Computed values

4H-CdI2
functional: PBE+D3(BJ)
theoretical band gap: 2.18 eV
measured: band gap = 3.2 eV (an indirect gap, at an unstated temperature, by optical absorption, on a single crystal)

InBNSb in R3m, (11-20) surface, 3.6 Å film
functional: r2SCAN
theoretical band gap: 1.68 eV

Ga2SeTe, nanosheet
functional: PBEsol
theoretical band gap: 1.26 eV

orthorhombic AlInN2 in Pmc2_1
functional: RPBE
theoretical band gap: 1.44 eV
measured: Al0.5In0.5N (alloy, wurtzite, P63mc): optical gap = 2.56 eV (film, sputtered on sapphire, degenerate n-type 10^20-10^21 cm-3, Burstein-Moss shifted)

GaInSe2, nanosheet
functional: revPBE+D3(BJ)
theoretical band gap: 1.90 eV

rhombohedral Al3GaP3As in R3m, (11-20) facet, 5.8 Å thick
functional: LDA
theoretical band gap: 0.32 eV

SnPtS2Se2 in Pm, sheet, 3 layers
functional: rev-vdW-DF2
theoretical band gap: 0.57 eV

triclinic SnMg4GeSi2N8 in P1
functional: HSE06@PBE
theoretical band gap: 4.14 eV